Computed values

## MoTe2 in P-6m2
rev-vdW-DF2 results
volume: 28.3 Å³ per atom
experiment: MoTe2 (P63/mmc): volume 24.96 Å³/atom (diffraction)

## trigonal AlGe2La in P-3m1
GGA-PBEsol results
volume: 22.4 Å³ per atom

## monoclinic LaLi2ScTe4 in P2/m
r2SCAN meta-GGA results
volume: 29.2 Å³ per atom

## orthorhombic Al3Cu2Ir in Cmmm
vdW-DF3-opt2 results
volume: 13.2 Å³ per atom

## orthorhombic Ba3SSe2 in Immm
DFT-LDA results
volume: 33.1 Å³ per atom

## Al3BP4 in Amm2
SG4 results
volume: 17.9 Å³ per atom

## monoclinic Al3InP2Sb2 in Cm, -1% biaxial strain in the (001) plane
r2SCAN meta-GGA results
volume: 25.5 Å³ per atom

## zinc-blende GaN in F-43m, +3% biaxial strain in the (110) plane
GFN1-xTB (tight binding) results
volume: 13.5 Å³ per atom
experiment: unstrained GaN (P63mc): volume 11.52 Å³/atom (diffraction)